B1 Be1 F2 O4 P1 in Fdd2 by r²SCAN0 => calculated bandgap 9.95 eV
As6 B16 Cr3 V33 in I4 by r²SCAN => cell volume per atom 10.9 Å³ per atom
tungsten dinitride in P4₂nm, no spin by r²SCAN => cell volume per atom 11.7 Å³ per atom [experiment: WN2 (R-3m): volume = 13.18 Å³/atom (diffraction)]
NiPd2 in Immm, (031) surface by r²SCAN => surface energy 1.57 J m⁻²
nickel aluminum silicide (Ni₄AlSi₃) in Pm by r²SCAN => formation energy per atom -0.48 eV atom⁻¹
O5 Si1 Sn2 Zn1 in P2₁/c by r²SCAN+rVV10 => cell volume per atom 16.2 Å³ per atom
nickel scandium rhodium oxide (NiScRhO₅) in Pbam by r²SCAN+U => ρ_calc 5.72 g/cm3, E_hull (compound itself excluded from the hull) 115 meV atom⁻¹, density of states at the Fermi level 0.16 per eV per atom
intermetallic Co₂BeZn in P6̄m2 by r²SCAN => bulk modulus K 160 GPa
AgCuSF6 in P1 by r²SCAN+rVV10 => cell volume per atom 14.6 Å³ per atom
intermetallic Mo₃Mn(210) surface in P4/mmm by r²SCAN => workfunction 3.91 eV
intermetallic HfTaFe₆(101̄1) surface in P6̄m2 by r²SCAN => surface energy 2.63 J m⁻²
Br1 F1 Gd1 in P6₃mc by r²SCAN+rVV10 (remark: the magnetic order is undecided) => largest atom-resolved magnetic moment 7.12 μB, saturation magnetization 1.43 T, energy change from FM to the most stable non-FM ordering 0.0 meV per magnetic atom